Formula & Symmetry & Case & Theory & Remark & Result & observed \\
\hline
magnesium scandium aluminum oxide (MgSc$_{4}$Al$_{6}$O$_{16}$) & P2/c & - & DFT (r2SCAN) & - & heat of formation -3.5 eV per atom & - \\
Zr$_{4}$Mn$_{3}$Fe$_{3}$Co$_{2}$ intermetallic & Amm2 & - & DFT (r2SCAN) & - & bulk modulus B 129 GPa & - \\
strontium scandium oxide (Sr$_{3}$Sc$_{4}$O$_{9}$) & R3 & - & DFT (r2SCAN) & - & crystal density 4.45 g/cc; energy relative to competing phases 39 meV per atom; atomisation energy per atom 6.47 eV per atom & - \\
BaSrLuSi$_{2}$O$_{2}$S$_{4}$F$_{3}$ & P$\bar{4}$m2 & - & hybrid DFT (HSE06) & - & computed bandgap 4.1 eV & - \\
Ba$_{5}$Nb$_{2}$O$_{9}$(O$_{2}$) & C2/c & - & DFT (r2SCAN) & - & crystal density 5.97 g/cc; atomisation energy per atom 5.99 eV per atom & - \\
strontium ruthenium oxide (Sr$_{2}$RuO$_{5}$) & Pnma & - & DFT (r2SCAN) & - & cell volume per atom 13 Å³ per atom & - \\
SrPd2Pt3 & P6/mmm & - & DFT (r2SCAN) & - & magnetization M 0.0 μB per atom & - \\
GdBiTaV$_{5}$O$_{18}$ & P1 & - & hybrid DFT (HSE06) & - & computed minimum direct energy gap 3.98 eV & - \\
Ca$_{2}$LaGa$_{3}$HfSi$_{2}$O$_{14}$ & C2 & - & hybrid DFT (HSE06) & without LO-TO splitting & highest-frequency Γ mode without LO–TO splitting 989 1/cm & - \\
MgAl$_{2}$GeN$_{4}$ & I$\bar{4}$2m & - & DFT (r2SCAN) & - & magnetization M 0.0 μB per atom & - \\
SiO$_{2}$ & I$\bar{4}$2d & - & r²SCAN+rVV10 & - & cell volume per atom 14 Å³ per atom & SiO2 (P3221): volume 12.56 Å³/atom (diffraction) \\
IrCu intermetallic & R$\bar{3}$m & (0001) slab & the study of adsorption in HSE06 (starting from r²SCAN's structures) & - & E$_{ads}$(H) from HSE06 -0.43 eV; E$_{ads}$ of CO (HSE06) -0.84 eV; difference in adsorption energy (H minus CO) at the HSE06 level 0.41 eV & - \\
Ba$_{4}$Sr$_{5}$B$_{6}$N$_{12}$ & P$\bar{4}$3m & - & hybrid DFT (HSE06) & - & computed minimum direct energy gap 3.07 eV & - \\
Ge$_{6}$SiO$_{8}$ & F$\bar{4}$3m & - & DFT (r2SCAN) & - & bulk modulus B 44 GPa & - \\
aluminum tungsten nitride (AlW$_{3}$N$_{6}$) & P6$_{3}$/mcm & (11$\bar{2}$4) slab & DFT (r2SCAN) & - & γ$_{surf}$ 1.1 J/m^2 & - \\
LiSr2SbTe & P63/mmc & (11-28) surface & r²SCAN+rVV10 & - & γ$_{surf}$ 0.7 J/m^2 & - \\
PdTeSe & P3m1 & - & r²SCAN+rVV10 & - & heat of formation -0.3 eV per atom & - \\
(010)-oriented Ba$_{6}$ScAl$_{4}$IrO$_{15}$ surface & Pc & - & DFT (r2SCAN) & - & γ$_{surf}$ 1.6 J/m^2 & - \\
BiIrO4 & P21/c & neutral O vacancy & DFT (r2SCAN) & - & net moment change per monovacancy (ΔM$_{vac}$) 1.18 Bohr magnetons & - \\
lithium niobium oxide (Li$_{3}$Nb$_{4}$O$_{12}$) & P1 & - & r²SCAN+rVV10 & - & bulk modulus B 102 GPa & - \\
MoO2Cl2 & Cmc21 & - & G0W0 from r²SCAN & - & computed E$_{g}$^G₀W₀ 4.10 eV & - \\
(11$\bar{2}$0)-oriented GaTeI surface & P3m1 & - & r²SCAN+D4 & - & γ$_{surf}$ 0.3 J/m^2 & - \\
aluminum oxide (Al$_{2}$O$_{3}$) & P2$_{1}$/c & (10$\bar{2}$) slab & DFT (r2SCAN) & - & IP 6.8 eV & - \\
Zr7Mo5C12 & P-62m & (11-23) surface & DFT (r2SCAN) & - & γ$_{surf}$ 2.4 J/m^2 & - \\